Computed values

Within PET-OMAD-S+D3(BJ) (machine-learned potential), rhombohedral zinc indium sulfide is found to have a formation energy of -0.68 eV/atom.

ordered Ga0.5Sc0.5N (No. 164) was studied in DFT (r2SCAN), where its theoretical band gap equals 2.40 eV.

Within DFT (r2SCAN), Ni3Cu3Ga2 (No. 47) ((010) plane strained biaxially by -1.5%) is found to have a longest distance from Cu to its first shell of neighbours of 2.583 Å and a strain normal to the (010) plane of 1.677 %.

Within DFT (r2SCAN), GaAl4N2P3 (No. 160) is found to have a formation energy of -0.65 eV/atom.

Within MS1, K2NiF4-type distrontium ruthenate is found to have a volume of 13.8 Å³/atom. Measurements on it find a volume of 13.56 Å³/atom (diffraction).

Within PET-OMat-S (machine-learned potential), Sc2Zr3Co2 (No. 12) is found to have a lowest optical phonon at the zone centre (negative if imaginary) of 83.44 cm⁻¹.

Within hybrid DFT (HSE06), ZrHfGaC (No. 156) is found to have a density of states within about 0.4 eV of the Fermi level of 0.259 states/eV per atom.

Within DFT (r2SCAN), LaFeC2 (Cc) is found to have a formation energy of -0.24 eV/atom.